Simulation summary

1. ScCu2GaO4 in P-3m1, +1.6% uniaxial strain along [0001], other dimensions held: HSE06 computed band gap 2.43 eV
2. Sn3Ge2SiN8 in Pm, +1% biaxial strain in the (001) plane: PBEsol computed band gap 0.97 eV
3. ordered Ge0.25Si0.75O2 in C2/m, +2% biaxial strain in the (100) plane: HSE06@PBE computed band gap 5.51 eV
4. Al2TeSe in R3m: PBE computed band gap 1.00 eV
5. dimanganese antimonide in P4/nmm, spins alternating (100) planes: LAK computed band gap 0.00 eV
6. wurtzite zinc telluride, at 4 GPa: HSE06 computed band gap 2.57 eV; vs observed: ZnTe (P63mc): band gap 2.3 eV (nanostructure, micro-photoluminescence of single nanowires at room temperature)
7. MnZnSb2O7 in C2, +1.6% uniaxial strain along [010]: r2SCAN computed band gap 0.47 eV
8. GaAlO3 in R32, -3.6% biaxial strain in the (10-10) plane: GW (G0W0 from PBE) computed band gap 6.28 eV; vs observed: GaAlO3 (alloy, R-3c): band gap 6.45 eV (film, XPS energy-loss onset)
9. ordered Ga0.5Al0.5N in Cm, -2.4% biaxial strain in the (100) plane: HSE06@PBE computed band gap 4.28 eV
10. Rb2SnBrClI4 in I4mm: r2SCAN computed band gap 0.76 eV
11. ordered ZnS0.5Se0.25Te0.25 in Pmm2, -3% biaxial strain in the (010) plane: HSE06@PBE computed band gap 2.00 eV
12. strontium aluminum tantalate in P4/mmm, +1.5% biaxial strain in the (110) plane: mBJ computed band gap 2.32 eV
13. NbW2C2N in P3m1, +3% biaxial strain in the (0001) plane: PBE computed band gap 0.00 eV
14. ScVSi2 in Pmc2_1: r2SCAN computed band gap 0.00 eV
15. InGa3Al2N6 in P3m1, -1.5% biaxial strain in the (0001) plane: PBEsol computed band gap 0.95 eV
16. NaLaRu2O6 in I-42m: LAK computed band gap 0.00 eV
17. ordered ZnSe0.5Te0.5 in P-4m2: RPBE computed band gap 1.18 eV; vs observed: ZnSe0.5Te0.5 (alloy, F-43m): band gap 2.3 eV
18. 2H delafossite silver aluminium oxide: PBEsol computed band gap 1.57 eV; vs observed: AgAlO2 (β, cristobalite type): band gap 2.83 eV
19. In2AlN3 in P-3m1, +2.4% uniaxial strain along [11-20]: HSE06@PBE computed band gap 1.78 eV
20. VP2O7 in P2_1/c, -0.8% biaxial strain in the (001) plane: PBEsol computed band gap 0.00 eV
21. Mg6GaSb in Pmm2: PBE+D3(BJ) computed band gap 0.00 eV
22. ordered Sn0.5Ge0.5S, 2D sheet, -0.75% uniaxial strain in its plane, at right angles to a shortest lattice vector: PBE computed band gap 1.00 eV
23. Ge7Si5 in C2: r2SCAN computed band gap 0.75 eV
24. ordered In0.5Ga0.5P0.75Sb0.25 in Cmm2, Ima2 order: PBE0 computed band gap 1.47 eV
25. ordered W0.25Mo0.75Te2 in Pmm2, -1% biaxial strain in the (010) plane: rVV10 computed band gap 0.73 eV
26. WAlN2 in P3m1, +2.4% biaxial strain in the (0001) plane, other dimensions held: PBEsol computed band gap 0.00 eV
27. wurtzite boron monophosphide: r2SCAN computed band gap 1.20 eV; vs observed: BP (F-43m): band gap 2.0 eV (300 K)
28. hexagonal tantalum diboride, -0.75% biaxial strain in the (0001) plane: PBE computed band gap 0.00 eV; vs observed: unstrained TaB2 (P6/mmm): band gap 0 eV (metallic, no gap)
29. tungsten(IV) sulfide, 2D sheet: HSE06@PBE computed band gap 2.34 eV
30. In3SbAs2 in P3m1: PBE+SOC computed band gap 0.00 eV
31. ordered Mg0.5Zn0.5O in P3m1, +3% biaxial strain in the (0001) plane: HSE06@PBE computed band gap 3.00 eV; vs observed: Mg0.5Zn0.5O (alloy): band gap 4.5 eV (film, metastable solid solution)
32. HgZn5S4Se2 in Cm, +1% biaxial strain in the (001) plane: PBE+D3 computed band gap 1.13 eV